Simulation summary

compound & space group & theory & V/N [A^3/atom] & experiment \\
\hline
GeS2 & #72 & rVV10 & 25.9 & GeS2 (I-42d): volume = 22.88 Å³/atom (diffraction) \\
LiN3 & #140 & LDA & 9.7 & - \\